Computed values

Bi$_{2}$GeSnTe$_{5}$ (R3m) | rev-vdW-DF2 (remark: doubtful: the gap is so narrow that the bands may be inverted) | conduction-band effective mass: 0.18 m_0
LaRu$_{4}$Sb$_{12}$ (Im$\bar{3}$) | PET-OMAD-S (machine-learned potential) | E$_{form}$: -0.35 eV/atom
Bi3Sb3SeS2Te6, sheet, +1.6% biaxial strain in its plane | HSE06@PBE (remark: doubtful) | ionization potential: 5.27 eV
ScVZr$_{2}$ (Pmm2) | DFT-PBE | volumetric mass density: 5.457 g/cm³ | average nearest-neighbour interatomic distance: 3.012 Å | cell parameter a: 3.267 Å | b-axis lattice constant: 4.821 Å | cell length c: 5.377 Å | mean bond length between the Zr site and its 12 nearest neighbours: 3.111 Å
V4Si3Ge (Pmmm) | DFT-PBE | E$_{form}$: -0.25 eV/atom
GeSiVZr (Pmm2), biaxial ε$_{∥}$ = +1.2%, (001) plane | DFT-PBEsol | electronic density of states near the Fermi level (within about 0.2 eV): 0.847 states/eV per atom | energy difference ΔE with respect to the unstrained lattice: 3.125 meV/atom | direction-averaged in-plane stress σ$_{ip}$ (positive for tension): 2.700 GPa
BaO$_{6}$PbZr$_{2}$ (Pmm2) | DFT-PBE | volume per atom: 15.1 A^3/atom
Al$_{6}$Ir (I4/mmm) | DFT (LDA) | electronic density of states near the Fermi level (within about 0.2 eV): 0.344 states/eV per atom
Li2BaSrBr6 (P4/mmm) | PET-MAD-S 1.6 (machine-learned potential) (remark: without LO-TO splitting) | highest Γ-point phonon frequency: 341 cm-1
chromium disulfide (I$\bar{4}$2d) | rev-vdW-DF2 (remark: doubtful: the cells may be in different spin or electronic states, so their differences needn't come from the stated change) | volume per atom: 21.3 A^3/atom
C$_{5}$MoSi$_{4}$ (P3m1), [11$\bar{2}$0] axis strained by +2.4%, remaining dimensions unchanged | DFT-PBE | electronic density of states near the Fermi level (within about 0.2 eV): 0.150 states/eV per atom
hexagonal sodium antimonide (P6$_{3}$/mmc), under uniaxial strain of +2% in the [1$\bar{1}$00] direction | PET-OMat-S (machine-learned potential) | lowest zone-centre optic mode frequency (negative when imaginary): 39.45 cm-1
Mo₂ReS₆ (Cm) | PBE+D3(BJ) | cell parameter a: 16.32 Å | b-axis lattice constant: 3.132 Å | cell length c: 6.250 Å | volumetric mass density: 6.194 g/cm³ | average nearest-neighbour interatomic distance: 2.388 Å | ∠(a, c) of the conventional cell: 106.8 deg
Sc2AlGaO6 (R3) | MACE-MPA-0 (machine-learned potential) | G$_{Hill}$: 86.38 GPa | Young's modulus (Voigt–Reuss–Hill average): 223.9 GPa | elastic stiffness c11: 327.1 GPa | elastic stiffness c12: 142.4 GPa | elastic stiffness c13: 110.5 GPa | elastic stiffness c33: 278.1 GPa
AlCu$_{2}$Ta (P4mm) | DFT-r2SCAN | E$_{form}$: -0.15 eV/atom
hafnium nitride iodide, 2D sheet, +2% equibiaxial in-plane strain | rSCAN | CBM depth below vacuum: 4.12 eV
N$_{2}$OTi$_{2}$ (Cmc2$_{1}$), under uniaxial strain of +2% in the [100] direction | DFT-PBE | energy difference ΔE with respect to the unstrained lattice: 2.214 meV/atom | axial stress under uniaxial loading (tensile positive): 2.173 GPa
α-AgSbS2 (C2/c), +1.5% uniaxial strain along [001] | MACE-MPA-0 (machine-learned potential) | volume per atom: 24.8 A^3/atom [measured: unstrained AgSbS2 (C2/c): volume 23.17 Å³/atom (diffraction)]
Al$_{3}$B$_{5}$Sb$_{8}$ (Pm) | PBE+D3(BJ) | E$_{form}$: 0.42 eV/atom
MgScAlO4 (R3m), +1.6% uniaxial strain along [11-20] | AM05 | calculated direct band gap: 4.361 eV
AlTaW (P$\bar{6}$m2) | MACE-MPA-0 (machine-learned potential) (remark: without LO-TO splitting) | highest Γ-point phonon frequency: 190 cm-1
InLiS$_{2}$Zn (I$\bar{4}$m2) | DFT-PBEsol | volume per atom: 19.6 A^3/atom
ordered AlP$_{0.5}$As$_{0.5}$ (R3m), biaxial ε$_{∥}$ = +2%, (0001) plane | GFN1-xTB (tight binding) | volume per atom: 22.1 A^3/atom
PbScO3 (Pm-3m) | MACE-MPA-0 (machine-learned potential) | volume per atom: 14.2 A^3/atom
ST12 germanium | DFT-PBE (remark: doubtful) | static k value: 38.6 [measured: Ge (phase not stated): static permittivity 16 (at 35 GHz)]
SnTi2HfO6 (P4/mmm), at 6 GPa | DFT-PBE | volume per atom: 11.2 A^3/atom
PdRu$_{4}$Si (P$\bar{6}$m2) | SevenNet-l3i5 (machine-learned potential) (remark: without LO-TO splitting) | highest Γ-point phonon frequency: 259 cm-1
Bi$_{2}$Na (Fd$\bar{3}$m) | r²SCAN+rVV10 | E$_{form}$: -0.13 eV/atom
MgS$_{2}$Sn (P4mm) | SCAN | m$_{h}$* (harmonic average over directions): 0.737 m_0
As$_{2}$Ru$_{2}$Sr (I4/mmm) | DFT-PBEsol | electronic density of states near the Fermi level (within about 0.2 eV): 0.341 states/eV per atom
potassium sulfide (P6$_{3}$/mmc) | HSE06@PBE | calculated direct band gap: 3.640 eV
Mo3Fe3Sn2 (R-3m) | DFT-PBEsol | electronic density of states near the Fermi level (within about 0.2 eV): 0.812 states/eV per atom | spin polarisation near the Fermi level: 18.91 % | largest local spin magnetic moment μ$_{spin}$: 2.254 μ_B